Simulation summary

[DFT (PBE)] AsGa, (110) surface, 12.2 Å film: electron affinity = 4.06 eV; vs experimental value: electron affinity = 4.07 eV (single crystal, (110) face, photoelectric threshold minus gap)
[r2SCAN meta-GGA] AlBN₂ [P3m1], (112̄0) surface, 10.0 Å film: ionization energy = 5.16 eV
[HSE06@PBE] alpha-PbO2-type O₂Sn [Pbcn], (001) surface, 10.6 Å film: computed smallest direct gap = 1.861 eV; vs experimental value: O2Sn (Pbcn): band gap = 3.74 eV (film, optical transmission)
[DFT (PBE)] α-Ga₂O₃ [R3̄c], (101̄1) surface, 8.4 Å film: mean distance to the nearest neighbour = 1.867 Å, distance between the film's outermost nuclei = 8.207 Å, shortest distance between two atoms = 1.807 Å
[BLYP] C16 FeZr₂, (101) surface, 8.3 Å film: density of states within about 0.2 eV of the Fermi level = 1.248 states/eV per atom
[DFT (PBEsol)] NiSi2 [Fm-3m], (110) surface, 15.2 Å film: density of states within about 0.2 eV of the Fermi level = 0.281 states/eV per atom
[DFT (PBEsol)] AlAsPt₂Ti₂ [Pmn2₁], (100) surface, 3.9 Å film: surface energy = 1.74 J/m²
[r2SCAN+D3(BJ)] MnS2 [P-1], sheet, 1 layer: electron affinity = 5.30 eV